Mg3SiO4F2 (Pnma): calculated and measured properties

Density
- calculated, r²SCAN: 3.21 g/cm³
- calculated, r2SCAN+rVV10: 3.23 g/cm³
- calculated, derived from the RPA on the volume (on r2SCAN's orbitals): 3.199 g/cm³
- experiment: 3.15 g/cm³ (norbergite)
- experiment: 3.194 g/cm³ (norbergite, 298 K, X-ray diffraction)
- experiment: 3.186 g/cm³ (norbergite, X-ray)

Volume
- calculated, r²SCAN: 10.51 Å³/atom
- calculated, the RPA on the volume (on r2SCAN's orbitals): 10.54 Å³/atom
- calculated, r2SCAN+rVV10: 10.42 Å³/atom
- experiment: 10.38 Å³/atom (296 K, diffraction)